{"formula": "MgHg3S4", "sg": "R3m", "case": "+2% [1-100] uniaxial strain", "xc": "TM", "E_strained − E_unstrained [meV atom⁻¹]": 1.059, "applied uniaxial stress (σ > 0 for tension) [GPa]": 0.701}
{"formula": "Sc5SiSeS3", "sg": "Cm", "case": "(010) biaxial strain, ε = -2.4%", "xc": "DFT (r2SCAN)", "maximum distance from Si to its first-shell neighbors [Å]": 2.679, "out-of-plane strain ε⊥ for the (010) orientation [%]": 0.721}
{"formula": "Ruddlesden-Popper Ba2SnO4", "case": "+1% [110] uniaxial strain", "xc": "DFT (LDA)", "remark": "doubtful", "directional harmonic mean hole mass ⟨1/mh*⟩⁻¹ [mₑ]": 1.841}
{"formula": "HfCo5", "sg": "F-43m", "xc": "DFT-PBEsol", "mean atomic volume [A^3/atom]": 12.0}
{"formula": "Re2GaC", "sg": "P-6m2", "xc": "PET-OMAD-S (machine-learned potential)", "remark": "without LO-TO splitting", "maximum zone-center phonon frequency (no LO-TO splitting) [1/cm]": 681}
{"formula": "Ti4Mo3", "sg": "I4/mmm", "xc": "N12", "density of states N(E) averaged over approximately EF ± 0.2 eV [states/eV per atom]": 1.508}
{"formula": "In3GaSe3S", "sg": "Cm", "case": "(100) biaxial strain, ε = -1%", "xc": "HSE06+D3", "maximum distance from Se to its first-shell neighbors [Å]": 2.637, "out-of-plane strain ε⊥ for the (100) orientation [%]": 0.657}
{"formula": "LaPtAuIn2", "sg": "P4/nmm", "xc": "DFT (LDA)", "density of states N(E) averaged over approximately EF ± 0.2 eV [states/eV per atom]": 0.638}
{"formula": "SrPbCl6", "sg": "R-3", "xc": "DFT (r2SCAN)", "remark": "doubtful", "directional harmonic mean hole mass ⟨1/mh*⟩⁻¹ [mₑ]": 6.744}
{"formula": "Re5Al", "sg": "Cmmm", "xc": "hybrid DFT (HSE06)", "remark": "doubtful: it includes the strain energy of another functional's geometry", "E_f [eV atom⁻¹]": 0.05}
{"formula": "RuNi3Co3Al", "sg": "R3m", "xc": "SevenNet-0 (machine-learned potential)", "E_f [eV atom⁻¹]": -0.08}
{"formula": "Ca4LiSn2", "sg": "R-3m", "xc": "PET-OMat-S (machine-learned potential)", "Hill-averaged shear modulus GH [GPa]": 20.93, "VRH Young's modulus [GPa]": 51.24, "C11 [GPa]": 59.13, "C12 [GPa]": 20.82, "C13 [GPa]": 13.70, "C33 [GPa]": 63.70}
{"formula": "C6H14N4O6", "sg": "P2_1/c", "xc": "DFT (LDA)", "remark": "doubtful", "directional harmonic mean hole mass ⟨1/mh*⟩⁻¹ [mₑ]": 5.862}
{"formula": "C15 NbCo2", "sg": "Fd-3m", "case": "-1.5% uniaxial strain along [001]", "xc": "DFT-PBEsol", "E_strained − E_unstrained [meV atom⁻¹]": 2.515, "applied uniaxial stress (σ > 0 for tension) [GPa]": -4.370}
{"formula": "RuAl2", "sg": "Pnma", "xc": "DFT-PBEsol", "E_f [eV atom⁻¹]": -0.60}
{"formula": "Sn2CrTe6", "sg": "C2/m", "xc": "MS-B86bl", "remark": "doubtful: it includes the strain energy of another functional's geometry", "E_f [eV atom⁻¹]": -0.15}
{"formula": "TiPdGe", "sg": "Pnma", "case": "-0.5% [001] uniaxial strain", "experimental value": "unstrained TiPdGe (P-62m): volume 15.52 Å³/atom (293 K, diffraction)", "xc": "MACE-MPA-0 (machine-learned potential)", "mean atomic volume [A^3/atom]": 15.7}
{"formula": "Y2Ni2Ga3", "sg": "C2/m", "case": "+3% [010]/[001] shear strain", "xc": "vdW-DF-C09", "density of states N(E) averaged over approximately EF ± 0.2 eV [states/eV per atom]": 0.709}
{"formula": "Cs2Ag2ZrSe4", "sg": "C222", "xc": "SevenNet-0+D3(BJ) (machine-learned potential)", "remark": "without LO-TO splitting", "maximum zone-center phonon frequency (no LO-TO splitting) [1/cm]": 234}
{"formula": "C2N2Te2Se", "sg": "Pnma", "case": "P = 1 GPa", "xc": "r²SCAN+D4+SOC", "electron effective mass [mₑ]": 0.58}
{"formula": "W4Se6TeS", "sg": "P1", "xc": "rVV10", "E_f [eV atom⁻¹]": -0.36}
{"formula": "kyanite (Al2SiO5)", "case": "-2.4% [100] uniaxial strain", "xc": "PET-OMAD-S (machine-learned potential)", "E_strained − E_unstrained [meV atom⁻¹]": 5.712, "applied uniaxial stress (σ > 0 for tension) [GPa]": -8.329}
{"formula": "SiS2", "sg": "I4/mcm", "experimental value": "SiS2 (Ibam): formation enthalpy -250.6 kJ/mol (298 K)", "xc": "r²SCAN+D4", "E_f [eV atom⁻¹]": -0.80}
{"formula": "Cs4CrGeBr12", "sg": "R-3m", "case": "-3% [0001] uniaxial strain", "xc": "DFT-PBEsol", "mean atomic volume [A^3/atom]": 32.4}
{"formula": "Ca2Co2SiN", "sg": "Immm", "case": "(010) biaxial strain, ε = -1.5%", "xc": "PBEsol+DMFT", "largest paramagnetic-state d-shell local moment at long times [μB]": 0.208, "largest equal-time local magnetic moment of any d shell [μB]": 1.399, "quasiparticle mass renormalisation": 1.422}
{"formula": "V5Mo4", "sg": "P-3m1", "xc": "PET-OMat-S (machine-learned potential)", "mean atomic volume [A^3/atom]": 14.4}
{"formula": "FeNi5As", "sg": "P4/mmm", "case": "at 7.5 GPa", "xc": "hybrid DFT (HSE06)", "net spin moment [μ_B/atom]": 0.74}
{"formula": "ZnAs2Te", "sg": "R3m", "case": "-0.5% biaxial strain in the (0001) plane", "xc": "DFT (LDA)", "electron effective mass [mₑ]": 0.19}
{"formula": "Y3Pt4As4", "sg": "Immm", "case": "fixed Y3Ni4As4 cell", "xc": "hybrid DFT (HSE06)", "calculated VBM–CBM gap [eV]": 0.00}
{"formula": "Ga2Se2Te", "sg": "I41md", "case": "+1% biaxial strain in the (100) plane, other dimensions held", "xc": "DFT (r2SCAN)", "calculated lowest direct bandgap [eV]": 2.140}
{"formula": "Pd10SeS7", "sg": "P1", "xc": "DFT-PBEsol", "E_f [eV atom⁻¹]": -0.34}
{"formula": "VPd4Si5", "sg": "P3m1", "xc": "DFT (r2SCAN)", "E_f [eV atom⁻¹]": -0.20}